First-principles data

GGA-PBEsol gives Ge1 Na2 Sn1 Zn2 (No. 187) a density of 4.932 g/cm³, a mean distance to the nearest neighbour of 2.782 Å, a lattice constant a of 4.539 Å, a lattice constant c of 6.946 Å and a mean distance from the Na site to its 12 nearest neighbours of 3.144 Å.

Experiment gives Ge2 Na2 Se5 (Pna21) a volume of 26.54 Å³/atom (293 K, diffraction). HSE06 hybrid DFT gives Ge2 Na2 Se5 (No. 14) a volume of 30.0 Å³/atom.

PET-MAD-S 1.6 (machine-learned potential) gives Au6 Bi1 Pb1 (No. 25) (remark: doubtful: it relaxed to a cell whose proportions differ from the given one's by over 8%) a lowest optical phonon at the zone centre (negative if imaginary) of 15.43 cm⁻¹.

GGA-PBEsol predicts that Co3Pt (I4/mmm) (-4.5% uniaxial strain along [001]) has a volume of 11.6 Å³/atom.